First-principles data

GGA-PBEsol run on (11-20)-oriented rhombohedral MgO2 surface [R-3m, no. 166], 4.8 Å film finished: mean NN distance = 1.652 Å, film thickness (nucleus to nucleus) = 3.076 Å, minimum atomic pair distance r_min = 1.475 Å
HSE06@PBE run on (100)-oriented tetragonal GeSi5 surface [I-4m2, no. 119], 5.9 Å film, hydrogen-capped finished: electron affinity (EA) = 3.01 eV
GGA-PBEsol run on triclinic SiGeS2Se2 [P1, no. 1] (remark: doubtful) finished: hole effective mass mh* harmonically averaged over directions = 0.470 m₀
MACE-MPA-0 (machine-learned potential) run on Mo3ReS8 [Pmm2], neutral Mo interstitial, 24-atom cell, from the pure elements (remark: doubtful: it includes the strain energy of another functional's geometry) finished: defect formation enthalpy ΔHf = 1.25 eV
DFT-LDA run on Pb5S2Se3 [C2/m], (110) surface, 8.2 Å film finished: electron affinity (EA) = 3.79 eV
r2SCAN+D3(BJ) run on tetragonal Th4O4SeS3 [I4mm, no. 107] finished: hole effective mass mh* harmonically averaged over directions = 0.427 m₀
WC run on HfO2 [P42/nmc], (100) surface, 7.2 Å film finished: computed VBM–CBM gap = 3.66 eV [experiment: bulk HfO2 (P21/c): band gap = 5.9 eV]
r²SCAN run on monoclinic In5P3Sb2 [Cm, no. 8] (remark: doubtful: the gap is so narrow that the bands may be inverted) finished: hole effective mass mh* harmonically averaged over directions = 0.061 m₀